First-principles data

| formula | space group | theory | bulk modulus [GPa] | experiment |
|---|---|---|---|---|
| monoclinic potassium sodium titanium oxide (KNaTiO3) | C2/c, monoclinic | r²SCAN+rVV10 | 71 | - |
| rhombohedral Sc5SbTe4 | R-3m, rhombohedral | r2SCAN meta-GGA | 68 | - |
| orthorhombic Mg-Ir-Al compound MgIr6Al5 | Immm, orthorhombic | r2SCAN meta-GGA | 237 | - |
| orthorhombic palladium gallium germanide (Pd5Ga2Ge) | Pbam, orthorhombic | r2SCAN meta-GGA | 147 | - |
| Y2O2Se | I4/mmm | r²SCAN+rVV10 | 93 | - |
| wurtzite ZnO | P63mc | r2SCAN meta-GGA | 150 | bulk modulus = 143 GPa |
| Hf3ZrN4 | R-3m | r2SCAN meta-GGA | 276 | - |
| orthorhombic RhGeTe | Pbca, orthorhombic | r²SCAN+rVV10 | 124 | - |
| orthorhombic Ca-Mg-Ir compound CaMg4Ir | Cmcm, orthorhombic | r2SCAN meta-GGA | 44 | - |
| orthorhombic ruthenium aluminum silicide (Ru3AlSi2) | Pmma, orthorhombic | r2SCAN meta-GGA | 250 | - |
| cubic Zr-Pd-Sn compound ZrPdSn | F-43m, cubic | r²SCAN+rVV10 | 133 | - |
| tetragonal titanium tantalum nitride (Ti4TaN4) | I4/m, tetragonal | r2SCAN meta-GGA | 270 | - |
| orthorhombic Ca-Cu-Ga compound Ca4Cu3Ga | Pmm2, orthorhombic | DFT (PBEsol) | 40 | - |
| Nd2Ho2Ir3 | R-3m | r2SCAN meta-GGA | 99 | - |
| Al2CO | R-3m | r2SCAN meta-GGA | 204 | - |
| Ba2CrNbO6 | R-3m | r2SCAN meta-GGA | 131 | - |
| orthorhombic SnZnN2 | Pna21, orthorhombic | r²SCAN+rVV10 | 155 | - |
| orthorhombic barium gold tin sulfide (BaAu2SnS4) | I222, orthorhombic | r²SCAN+rVV10 | 35 | - |
| Sc5SiSe5 | C2/m | r2SCAN meta-GGA | 73 | - |
| γ-InSe | R3m, rhombohedral | r²SCAN+rVV10 | 28 | bulk modulus = 34.6 GPa (the Reuss average, a lower bound, from the elastic constants) |
| CaAg6Ge2 | P-3m1 | r²SCAN+rVV10 | 76 | - |
| tetragonal Mn-Al compound Mn3Al5 | P4/mmm, tetragonal | r2SCAN meta-GGA | 111 | - |
| monoclinic RuYCaSrO6 | Pc, monoclinic | r2SCAN meta-GGA | 150 | - |
| monoclinic gadolinium molybdenum oxide (Gd2MoO6) | C2/c, monoclinic | r²SCAN+U | 120 | - |